compound, space group, case, experiment, method, remark, result
NbW2Mo3Co7, R3m, "neutral Co vacancy (next to 5 Co, 4 Mo and 3 W), 52-atom cell, from the pure elements", -, DFT-r2SCAN, -, ΔEf 1.99 eV
Pd5SnGe, No. 123, "Mg_Sn defect, 1 in 4", -, DFT-r2SCAN, -, DOS within ~0.4 eV of EF 0.228 states/eV per atom
Ti3Cu2O, No. 213, -, -, PBEsol+DMFT, -, largest paramagnetic-state d-shell local moment at long times 0.279 Bohr magnetons; largest instantaneous d-electron local moment 1.645 Bohr magnetons
Hf2NiGeSi, No. 12, -, -, BEEF-vdW, doubtful: it includes the strain energy of another functional's geometry, enthalpy of formation -0.75 eV/atom
C11b Cr2Al, I4/mmm, -, -, DFT-r2SCAN, -, DOS within ~0.4 eV of EF 0.710 states/eV per atom
D019 MoIr3, -, -, volume 14.29 Å³/atom (diffraction), r2SCAN+SOC, -, mean atomic volume 14.4 Å³/atom
B27 TiSi, -, -, -, HSE03+SOC, -, DOS within ~0.4 eV of EF 0.294 states/eV per atom
HgO, No. 15, "Cu_Hg defect, 1 in 18", -, r2SCAN+D3(BJ), -, cell parameter a 6.287 Å; lattice parameter b 3.489 Å; unit cell dimension c 6.513 Å; average distance from the dopant site to its 2 nearest neighbors 1.903 Å; volume change per atom -3.085 %
Ta2Pt, I4/mcm, -, -, PET-MAD-S 1.6 (machine-learned potential), -, enthalpy of formation -0.45 eV/atom
SnPt3Se8, No. 10, "Se_Pt^{0} defect (site 3 of 3), 24-atom cell, from the pure elements", -, r2SCAN+rVV10, -, ΔEf 1.93 eV
CdHg3Te4, No. 115, "Au_Hg defect (site 2 of 2), 1 in 12", -, mBEEF, doubtful: it includes the strain energy of another functional's geometry, substitution energy E_sub 0.42 eV
TiV2Mo, No. 216, -, -, DFT-HSE06, -, calculated band gap Eg 0.00 eV
AuGa2Se4, P-42m, -, -, r2SCAN+rVV10, -, DOS within ~0.4 eV of EF 0.430 states/eV per atom
Ti4ZnGe7, No. 119, "Ge_Ti^{0} defect (10-fold site), 48-atom cell, from the pure elements", -, DFT-r2SCAN, -, ΔEf 4.12 eV
Nb3Ru7Ir2, No. 115, "V_Nb^{0} defect (next to 4 Ir and 8 Ru), 48-atom cell, from the pure elements", -, r2SCAN+SOC, -, ΔEf 4.73 eV
MgVO3, No. 63, "N_O defect (2-fold site), 1 in 24", -, mBEEF, -, net spin magnetisation per cell 6.999 Bohr magnetons; highest spin moment of any atom 1.076 Bohr magnetons
ScZnIn2, No. 63, "(001) surface plane, 9.9 Å film", -, PET-OMat-S (machine-learned potential), -, surface energy γ 0.63 J/m^2
B1 AmP, -, -, volume 23.29 Å³/atom (diffraction), DFT-PBEsol, -, mean atomic volume 22.3 Å³/atom
BaAlSiF, No. 129, "V_Si^{0} defect, 32-atom cell", -, rVV10, "doubtful: the moment doesn't fit the electron count, so bands are partly filled on this k-mesh", net spin magnetisation per cell 0.886 Bohr magnetons; highest spin moment of any atom 0.023 Bohr magnetons
Ag2Cu3NiSn2, No. 6, "Ag_Cu^{0} defect (site 3 of 3), 32-atom cell, from the pure elements", -, DFT-HSE06, doubtful: it includes the strain energy of another functional's geometry, ΔEf 0.18 eV
LiCrGe2O6, No. 15, "(001) surface plane, 10.2 Å film", -, r2SCAN+rVV10, -, ionization potential 6.17 eV
HgZn3S4, No. 215, -, -, DFT-HSE06, -, calculated largest Eg near the Fermi energy 2.348 eV; calculated HOMO-LUMO energy gap ΔEHL 2.348 eV
Be2Zn3SSe4, No. 8, -, -, HISS, -, calculated band gap Eg 3.72 eV
Ta3NbS8, No. 71, -, -, DFT-r2SCAN, -, calculated band gap Eg 0.00 eV